Computed values

| Formula | Space group | System | experimental value | Theory | Remark | Volume per atom [Å^3/atom] |
|---|---|---|---|---|---|---|
| Ti$_{5}$CrMn$_{6}$ intermetallic | No. 71 | - | - | CHGNet 0.3.0 (machine-learned potential) | - | 12.9 |
| fct PtCo | - | +3% equibiaxial strain in (001) | unstrained PtCo (P4/mmm): volume = 13.34 Å³/atom (diffraction) | MACE-MPA-0 (machine-learned potential) | - | 13.8 |
| Ti$_{6}$Ge$_{2}$Si | No. 189 | - | - | r2SCAN-L | - | 16.1 |
| gold silver oxide (AuAgO$_{2}$) | No. 166 | - | - | LDA | - | 14.6 |
| C$_{2}$H$_{2}$N$_{2}$S$_{2}$ | No. 61 | 3 GPa | C2H2N2S2 (Pbca) at ambient pressure: volume = 14.53 Å³/atom (296 K, diffraction) | LDA | - | 11.2 |
| barium molybdenum nitride (Ba$_{3}$MoN$_{3}$) | No. 63 | - | - | MACE-MPA-0 (machine-learned potential) | - | 23.1 |
| SC16 GaAs | No. 205 | - | GaAs (F-43m): volume = 22.59 Å³/atom (diffraction) | PBEsol | - | 20.8 |
| Cd$_{3}$Y$_{4}$Fe$_{2}$ intermetallic | No. 10 | - | - | r2SCAN | - | 23.4 |
| BeMgSi$_{2}$As$_{4}$ | No. 82 | -3% equibiaxial strain in (001) | - | LAK | - | 21.0 |
| chalcopyrite InLiTe$_{2}$ | - | - | - | SevenNet-0 (machine-learned potential) | - | 33.9 |
| Ti$_{2}$Au$_{2}$AlGa intermetallic | No. 115 | - | - | HSEsol+SOC | - | 17.9 |
| BaFe2Se4 | I4/m | +1.5% biaxial strain in the (001) plane | - | PBEsol | not the ground state | 22.8 |
| Pd$_{5}$Cu intermetallic | No. 65 | +1.5% equibiaxial strain in (001) | - | PBEsol | - | 14.2 |
| C$_{2}$H$_{6}$Hg | No. 14 | 1.5 GPa | - | r2SCAN+D3(BJ) | - | 9.4 |
| Y2O2Te | I4/mmm | +2% biaxial strain in the (110) plane | - | optB88-vdW | - | 19.9 |
| cobalt palladium telluride (Co$_{3}$PdTe$_{8}$) | No. 12 | +0.8% [010] uniaxial strain | - | r2SCAN | - | 23.8 |